Calculated properties

WC run on Y2PdAuAl4 (Amm2, orthorhombic) finished: calculated bandgap energy = 0.00 eV
DFT (LDA) run on CoNiCuAl3 (P4mm, tetragonal), (110) slab, 8.1 Å film finished: calculated bandgap energy = 0.00 eV
DFT-HSE06 run on K5H3F2 (C2/m, monoclinic), (010) slab, 3.8 Å film finished: calculated bandgap energy = 3.41 eV
vdW-DF2 run on Ge2ZrF8 (C2/m) (remark: doubtful: it relaxed to a cell whose proportions differ from the given one's by over 8%) finished: calculated bandgap energy = 4.43 eV
HISS run on Ir2Rh3NiPt (P-1) finished: calculated bandgap energy = 0.00 eV
DFT-HSE06 run on LiBaP (P6_3/mmc, hexagonal), (11-20) slab, 4.5 Å film finished: calculated bandgap energy = 0.70 eV
DFT-HSE06 run on CrRu3 (Imm2, orthorhombic), (100) slab, 4.0 Å film finished: calculated bandgap energy = 0.00 eV
HSEsol run on LaAu2ZnGa2 (P-3m1, trigonal), (11-20) slab, 8.8 Å film finished: calculated bandgap energy = 0.00 eV
DFT-HSE06 run on Al2BiSbO8 (Cmmm, orthorhombic) finished: calculated bandgap energy = 2.10 eV
HSE06+D3 run on KSnFI2 (P2_1/m, monoclinic) finished: calculated bandgap energy = 3.35 eV
vdW-DF-C09 run on Fe2Co, (001)-cut slab, about 12 Å thick ({110} on the underlying cubic axes) finished: calculated bandgap energy = 0.00 eV
r2SCAN+D3(BJ) run on Ti2NbGe2 (P4/mbm), (100) surface, 13.6 Å film finished: calculated bandgap energy = 0.00 eV
DFT (LDA) run on RuPS (P2_1/c, monoclinic), (100) slab, 10.7 Å film finished: calculated bandgap energy = 0.41 eV
DFT (LDA) run on Ni3Au2CuSn6 (P-3m1, trigonal), (10-10) slab, 3.5 Å film finished: calculated bandgap energy = 0.00 eV
DFT-r2SCAN run on Cd8O5SeTe2 (Pmm2, orthorhombic) finished: calculated bandgap energy = 0.00 eV
DFT-r2SCAN run on UCoGe (Pnma, orthorhombic), (010) slab, 8.7 Å film (remark: doubtful) finished: calculated bandgap energy = 0.00 eV [lab value: bulk UCoGe (Pnma): band gap 0 eV (a metal, no gap)]